Computed values

## ordered Ga0.6Al0.4As (R3m), (11-20) facet, film thickness 6.1 Å
PBE+D3(BJ) results
valence band maximum below the vacuum level: 5.1 eV

## ScZnAlO4 (R3m)
DFT-PBEsol results
calculated electronic band gap: 3.2 eV

## alpha-GeSe (Pnma), 2D slab, 4L
rev-vdW-DF2 results
calculated minimum direct band gap: 0.884 eV
experimental value: GeSe (Pnma): smallest direct gap 1.52 eV (nanostructure, 4 layers, diffuse reflectance)

## TaVH (Cm), (010) facet, film thickness 8.0 Å
DFT-PBEsol results
distance between the top and bottom atomic planes of the slab: 6.969 Å
minimum distance between any two atoms: 1.736 Å

## Hf4S4TeSe3, 2D slab
RPBE results
remark: doubtful
CBM depth below vacuum: 5.0 eV

## CuGaAl (F-43m)
DFT (LDA) results
remark: doubtful: it includes the strain energy of another functional's geometry
formation energy per atom: -0.2 eV per atom

## wurtzite ZnO (P63mc), neutral zinc vacancy defect, 36-atom cell, Zn-rich growth conditions
AM05 results
remark: doubtful: it includes the strain energy of another functional's geometry
formation energy: 5.8 eV

## ordered Ga0.5Al0.5Te, 2D slab
PET-OMat-S+D3(BJ) (machine-learned potential) results
average in-plane Young's modulus Y_2D: 57.29 N/m

## Ge2SiN4 (I-42d), gallium dopant on a germanium site, 1 in every 8 substituted
DFT-r2SCAN results
ΔE_sub: 0.7 eV

## AlB2-type ScB2 (P6/mmm), (11-20) facet, film thickness 7.8 Å
MS2 results
N(E) within ~0.2 eV of E_F: 0.349 states/eV per atom

## CoFe (Cmmm)
PBE+rVV10L results
calculated electronic band gap: 0.0 eV
experimental value: CoFe (phase not stated): band gap 0 eV (metallic, no gap)

## AlBP2 (Cm), (010) facet, film thickness 5.0 Å
DFT-PBEsol results
DOS at the Fermi level: 0.248 states/eV per atom

## ordered PbSe0.6Te0.4 (C2/m), (100) facet, film thickness 12.9 Å
DFT-PBE results
specific surface energy: 0.3 J m⁻²

## Li2AuP (P63/mmc), magnesium dopant on a gold site, 25% Mg doping
DFT-r2SCAN results
N(E) within ~0.4 eV of E_F: 0.121 states/eV per atom

## MoTi3S8 (Cmmm)
GFN1-xTB (tight binding) results
remark: doubtful: it relaxed to a cell whose proportions differ from the given one's by over 8%
N(E) within ~0.4 eV of E_F: 0.880 states/eV per atom

## ordered WS0.5Se1.5 (C2/m), 2D slab, layer count 1
HSE06@PBE results
calculated minimum direct band gap: 2.175 eV